We ran PET-MAD-S 1.6+D3(BJ) (machine-learned potential) on Be2InN2Cl (space group P-6m2) and found that its atomic volume is 11.0 Å³ per atom.
We ran RPBE on rhombohedral ordered KCl0.5I0.5 (space group R-3m, no. 166) and found that its atomic volume is 42.7 Å³ per atom.
We ran DFT-PBEsol on SnSi5C6 (space group Pm) (+1.5% biaxial strain in the (001) plane) and found that its atomic volume is 11.5 Å³ per atom.
We ran DFT-PBE on rhombohedral Hf5CN4 (space group R-3m, no. 166) ([1-100] axis strained uniaxially by -1.5%) and found that its atomic volume is 11.8 Å³ per atom.
When tetragonal Nb2ScLiO6 (space group P4/mmm, no. 123) is calculated with PW91, the atomic volume is 12.6 Å³ per atom.
We ran DFT-r2SCAN on O3-RhNaO2 ((0001)-plane biaxial strain: +3%) and found that its atomic volume is 11.1 Å³ per atom. In experiments on unstrained RhNaO2 (R-3m), the volume is 10.75 Å³/atom (diffraction).
We ran DFT (LDA) on c-BN and found that its atomic volume is 5.8 Å³ per atom. Experiment gives BN (F-43m) a volume of 5.91 Å³/atom (diffraction).
When telluronevskite (Bi3TeSe2) is calculated with PBE+D3(BJ), the atomic volume is 30.6 Å³ per atom.